Computed values

When cubic Rh2Sr (#227) is calculated with r²SCAN+rVV10, the largest atomic magnetic moment is 0.29 μB, the saturation magnetisation μ_0M_s is 0.11 T, the magnitude of the spin polarisation of the Fermi-level density of states is 35 % and the ferromagnetic stabilization energy relative to the lowest competing magnetic order is 9 meV per magnetic atom.
We ran r²SCAN+U on triclinic TiGaF6 (#2) (remark: the magnetic order is undecided) and found that its largest atomic magnetic moment is 0.72 μB, its saturation magnetisation μ_0M_s is 0.12 T and its ferromagnetic stabilization energy relative to the lowest competing magnetic order is 0.0 meV per magnetic atom.
When monoclinic CrPSe3 (#12) is calculated with r²SCAN+rVV10 (remark: the magnetic order is undecided), the largest atomic magnetic moment is 2.87 μB and the saturation magnetisation μ_0M_s is 0.32 T. Experimentally, CrPSe3 (C2/m) has an ordered moment of 3.2 μB (for Cr, 25 K, neutron powder diffraction).
We ran r²SCAN+rVV10 on tetragonal PdGdSi3 (#107) (remark: the magnetic order is undecided) and found that its largest atomic magnetic moment is 7.05 μB, its saturation magnetisation μ_0M_s is 0.95 T, its magnitude of the spin polarisation of the Fermi-level density of states is 7 % and its ferromagnetic stabilization energy relative to the lowest competing magnetic order is 3 meV per magnetic atom.
We ran B3LYP on triclinic CoAgF6 (#2) (remark: the magnetic order is undecided) and found that its largest atomic magnetic moment is 2.99 μB and its saturation magnetisation μ_0M_s is 0.00 T.
When monoclinic Ni3LiO4 (#12) is calculated with r²SCAN+U, the largest atomic magnetic moment is 1.66 μB, the saturation magnetisation μ_0M_s is 0.17 T and the ferromagnetic stabilization energy relative to the lowest competing magnetic order is -48 meV per magnetic atom.
We ran r2SCAN meta-GGA on hexagonal Nb3CoS6 (#182) and found that its largest atomic magnetic moment is 2.09 μB, its saturation magnetisation μ_0M_s is 0.00 T, its magnitude of the spin polarisation of the Fermi-level density of states is 0.00 % and its ferromagnetic stabilization energy relative to the lowest competing magnetic order is -10 meV per magnetic atom. In experiments on it, the ordered moment is 1.64 μB (for Co, 10 K, powder neutron diffraction).
When Rb2V3O8 (P4bm) is calculated with r²SCAN+U (remark: the magnetic order is undecided), the largest atomic magnetic moment is 0.66 μB, the saturation magnetisation μ_0M_s is 0.05 T and the ferromagnetic stabilization energy relative to the lowest competing magnetic order is 0.0 meV per magnetic atom.